compound  space group  system  method  remark  result  experiment
Mn2CoNiSb2  R3m  +1.6% biaxial strain in the (11-20) plane, other dimensions held  PBE  -  mean distance to the nearest neighbour 2.549 Å; shortest distance from Ni to its first shell of neighbours 2.559 Å; longest distance from Ni to its first shell of neighbours 2.609 Å  -
NiCoRuTa  F-43m  -  PET-OMat-S (machine-learned potential)  -  elastic constant C11 169.0 GPa; elastic constant C12 232.8 GPa; elastic constant C44 105.6 GPa  -
HfTiO4  Pmc21  -0.75% biaxial strain in the (100) plane  r²SCAN  -  lowest optical phonon at the zone centre (negative if imaginary) 34.29 cm⁻¹; mean electronic relative permittivity 3.458; long-wavelength refractive index (mean over directions) 1.859  HfTiO4 (orthorhombic, Pbcn): refractive index = 2.08 (film, at 550 nm, as deposited, XPS Hf:Ti 0.48:0.52)
NbN  P6_3mc  -  PBE  -  calculated band gap 0.00 eV  NbN (Fm-3m): band gap = 0 eV (a metal, no gap)
Pd2GeSi  Pmc2_1  -  PBEsol  -  lattice constant a 3.519 Å; lattice constant b 6.146 Å; lattice constant c 5.620 Å; density 8.568 g/cm³; mean distance to the nearest neighbour 2.452 Å; shortest distance from Pd to its first shell of neighbours 2.419 Å  -
RbLaZr2S6  P4/mmm  -  PBEsol  -  density 4.129 g/cm³; mean distance to the nearest neighbour 2.657 Å; lattice constant a 4.943 Å; lattice constant c 9.863 Å; mean distance from the Zr site to its 6 nearest neighbours 2.488 Å  -
In2Ga2SeTe3  Fmm2  -  PBE  doubtful: it includes the strain energy of another functional's geometry  formation energy -0.32 eV/atom  -
Hg3Cd3S5Se  Cm  -  PBE+D3(BJ)  doubtful: it includes the strain energy of another functional's geometry  formation energy -0.45 eV/atom  -